Calculated properties

| Formula | Symmetry | System | Method | Remark | Result | experiment |
|---|---|---|---|---|---|---|
| HfN4NbTi2 | Pmm2 | at 6 GPa | r2SCAN+rVV10 | - | density of states within about 0.2 eV of the Fermi level 0.376 states/eV per atom | - |
| Al2As7B3Ga2 | I-4m2 | -1.2% uniaxial strain along [100] | PBEsol | - | volume 18 Å³ per atom | - |
| MgHg3Se2Te2 | P3m1 | - | PBEsol | - | volume 31 Å³ per atom | - |
| CaPbTi2O6 | P4mm | +1.2% uniaxial strain along [110] | PET-OMAD-S (machine-learned potential) | - | energy relative to the unstrained cell 0.974 meV/atom; uniaxial stress, positive in tension 2.237 GPa | - |
| MoSe8W3 | Pmm2 | +3% biaxial strain in the (010) plane | HSE06@PBE | - | computed smallest direct gap 1.591 eV | - |
| AsBrZr | - | two-dimensional structure, +2.4% uniaxial strain in its plane, at right angles to a shortest lattice vector | PW91 | doubtful | electron affinity 3.6 eV | - |
| CSi3 | P3m1 | +1% uniaxial strain along [0001], other dimensions held | PBE | - | density of states within about 0.2 eV of the Fermi level 0.222 states/eV per atom; mean Fermi velocity 5.020 10⁵ m/s; energy relative to the unstrained cell 1.447 meV/atom; uniaxial stress, positive in tension 3.043 GPa | - |
| beta-Si3N4 | P63/m | started as P63/m | PBEsol | without LO-TO splitting | highest zone-center phonon frequency 1040 cm⁻¹ | highest zone-centre phonon = 1047 cm⁻¹ (Raman) |
| Fe2Ni3Pt3 | P4mm | - | EAM (force field) | - | elastic constant C44 97.19 GPa; Poisson's ratio (Hill average) 0.370; longitudinal speed of sound in a polycrystal 4.163 km/s; transverse speed of sound in a polycrystal 1.889 km/s; elastic Debye temperature 275.4 K | - |
| GaIn2P3 | I-4m2 | - | MACE-MPA-0 (machine-learned potential) | - | formation energy -0.3 eV per atom | - |
| Mg3SSe7Zn5 | Pm | -3% biaxial strain in the (010) plane | PBE | - | computed smallest direct gap 1.600 eV | - |
| GaSe | - | sheet, +1.5% uniaxial strain along a shortest lattice vector | LDA | - | ionization potential 6.0 eV | - |
| Ba2HfZrO6 | P4/mmm | +3% uniaxial strain along [100] | PBE | - | volume 15 Å³ per atom | - |
| Ni7PtSi4 | P-3m1 | at 5 GPa | PBEsol | - | density of states within about 0.4 eV of the Fermi level 0.487 states/eV per atom | - |
| InGa5PAs5 | Cm | - | GFN1-xTB (tight binding) | - | lowest optical phonon at the zone centre (negative if imaginary) 34.47 cm⁻¹ | - |
| gamma-TiCu | P4/nmm | - | EAM (force field) | - | volume 15 Å³ per atom | volume = 14.22 Å³/atom (diffraction) |